Computed values

wolframite-type gallium tantalate (P2/c, monoclinic), +2.4% (001) biaxial strain by TASK -> computed energy band gap 4.74 eV [lab value: unstrained GaTaO4 (P2/c): band gap = 4.61 eV (powder, diffuse reflectance)]
Si6GeSn5 (P3m1, trigonal) by hybrid DFT (HSE06) -> computed energy band gap 0.00 eV
Al6As5Sb (P-4m2), at 2 GPa by hybrid DFT (HSE06) -> computed energy band gap 1.68 eV
CaLa (P-3m1) by hybrid DFT (HSE06) -> computed energy band gap 0.00 eV
LaCuZnAl2 (I-4m2, tetragonal) by DFT (PBEsol) -> computed energy band gap 0.00 eV
GaAl2N3 (P3m1, trigonal), [0001] axis strained uniaxially by -2% by LDA (VWN) -> computed energy band gap 3.10 eV [lab value: GaAl2N3 (alloy, P63mc): band gap = 4.87 eV (film, optical transmittance and reflectance)]
MgAl2O4 spinel (Fd-3m), +1.6% uniaxial strain along [110], other dimensions held by HSE12s -> computed energy band gap 7.36 eV
germanium disulfide (P3121, trigonal) by hybrid DFT (HSE06) -> computed energy band gap 3.06 eV [lab value: GeS2 (amorphous): optical gap = 3.15 eV]